| formula | space group | measured | method | volume per atom [Å³ per atom] |
|---|---|---|---|---|
| K₂SrC₂O₆ | R3̄m, no. 166 | - | r2SCAN meta-GGA | 14.9 |
| defect chalcopyrite CdGa₂Se₄ | - | volume = 25.28 Å³/atom (diffraction) | DFT (PBEsol) | 25.3 |